Calculated properties

When a 2D sheet of GaSe (gallium selenide) is calculated with HSE06@PBE, the E_vac − E_VBM is 6.14 eV.

We ran HSE06 hybrid DFT on the (11-20) facet of HgZnSe2 in P3m1, no. 156 (8.5 Å thick layer) and found that its E_vac − E_VBM is 6.22 eV.

We ran GGA-PBE on a 2D sheet of BN (boron nitride) in P-6m2, no. 187 (3L) and found that its E_vac − E_VBM is 5.78 eV.

We ran GGA-PBEsol on a sheet of GaTe and found that its E_vac − E_VBM is 5.35 eV.

We ran GGA-PBE on the (11-20) surface of KMgAs in P63mc (8.9 Å film) and found that its E_vac − E_VBM is 2.50 eV.

When a 2D sheet of Bi2Sb2SeTe5 in Cm, no. 8 (1-layer-thick film) is calculated with PBE+D3, the E_vac − E_VBM is 4.95 eV.

We ran GGA-PBEsol on the (100) surface of ZrS2 in Pca21 (12.8 Å film) and found that its E_vac − E_VBM is 4.16 eV. Measurements on ZrS2 (P-3m1) find an ionisation energy of 6.9 eV (single crystal, (001) face, photoemission threshold).

When the (100) surface of Li2ScInO4 in I-4m2 (6.4 Å film) is calculated with GGA-PBE, the E_vac − E_VBM is 5.25 eV.

We ran GGA-PBEsol on the (110) facet of Sn2S3Te in Imm2, no. 44 (5.4 Å thick layer) and found that its E_vac − E_VBM is 4.76 eV.

We ran r2SCAN meta-GGA on a 2D sheet of kawazulite (Bi2SeTe2) (1-layer-thick film) and found that its E_vac − E_VBM is 5.63 eV.

We ran GGA-PBE on the (110) facet of Cs2YAgF6 in Fm-3m, no. 225 (10.0 Å thick layer) and found that its E_vac − E_VBM is 5.92 eV.

We ran PBEsol+D3(BJ) on a sheet of Sb2S3 and found that its E_vac − E_VBM is 5.96 eV.

When a 2D sheet of WSSe in R3m, no. 160 (1-layer-thick film) is calculated with r2SCAN meta-GGA (remark: doubtful), the E_vac − E_VBM is 5.24 eV.

We ran GGA-PBE on the (010) facet of TiGeO4 in Cmmm, no. 65 (13.0 Å thick layer) and found that its E_vac − E_VBM is 7.75 eV.

We ran PBE+D3(BJ) on a 2D sheet of BiSb3Te6 in Pm, no. 6 (1-layer-thick film) and found that its E_vac − E_VBM is 5.02 eV.

We ran GGA-PBEsol on the (11-20) surface of ilmenite-type ZnGeO3 in R-3 (5.0 Å film) and found that its E_vac − E_VBM is 7.09 eV.

We ran GGA-PBE on the (001) facet of ZrTiO4 (zirconium titanate) in P2/c, no. 13 (5.2 Å thick layer) and found that its E_vac − E_VBM is 6.26 eV.

We ran GGA-PBE on the (11-20) facet of In4GaAs4Sb in R3m, no. 160 (4.3 Å thick layer) and found that its E_vac − E_VBM is 5.04 eV.

We ran GGA-PBE on the (110) facet of chalcopyrite-type zinc germanium phosphide (7.8 Å thick layer) and found that its E_vac − E_VBM is 5.33 eV.

When a 2D sheet of HfZrS4 in C2/m, no. 12 (2L) is calculated with vdW-DF2, the E_vac − E_VBM is 6.58 eV.

We ran GGA-PBEsol on the (010) facet of InGaAlAs3 in Imm2, no. 44 (6.2 Å thick layer) and found that its E_vac − E_VBM is 5.05 eV.

We ran HSE06@PBE on a 2D sheet of 1T-tin diselenide (1-layer-thick film) and found that its E_vac − E_VBM is 6.40 eV.

We ran HSE06@PBE on the (001) facet of clinopyroxene magnesium metagermanate in C2/c, no. 15 (5.1 Å thick layer) and found that its E_vac − E_VBM is 7.71 eV.

We ran PBE0 on the (11-20) facet of In4AlP3Sb2 in R3m, no. 160 (8.6 Å thick layer) and found that its E_vac − E_VBM is 5.68 eV.

When the (010) facet of Sb4Se3Te3 in C2/m, no. 12 (8.3 Å thick layer) is calculated with HSEsol, the E_vac − E_VBM is 5.21 eV.

When the (110) facet of zinc-blende ZnS in F-43m, no. 216 (5.8 Å thick layer) is calculated with GGA-PBE, the E_vac − E_VBM is 6.03 eV. In the lab, the (110) surface of ZnS (F-43m) shows an ionisation energy of 7.5 eV ((110) face, photoemission).

We ran GGA-PBE on the (10-10) facet of 2H-aluminum nitride (13.5 Å thick layer) and found that its E_vac − E_VBM is 5.61 eV. Experimentally, AlN (P63mc) has an ionisation energy of 9.5 eV (air-exposed epitaxial film, unchanged after sputter and anneal, synchrotron ARUPS).

When a 2D sheet of Sn2PtSSe5 is calculated with GGA-PBE (remark: doubtful), the E_vac − E_VBM is 5.63 eV.

We ran PW91 on a 2D sheet of H4FeMnO4 in P2/m, no. 10 (2L) (remark: not the ground state) and found that its E_vac − E_VBM is 1.25 eV.

We ran GGA-PBE on the (001) facet of Na4OBr2 in I4/mmm, no. 139 (14.5 Å thick layer) and found that its E_vac − E_VBM is 4.21 eV.

We ran GGA-PBEsol on the (311) surface of Na2Te in Fm-3m (8.7 Å film) and found that its E_vac − E_VBM is 3.89 eV.

We ran HSE06@PBE on a 2D sheet of BiSb3Se2Te4 in Pm, no. 6 (2L) (remark: doubtful) and found that its E_vac − E_VBM is 4.64 eV.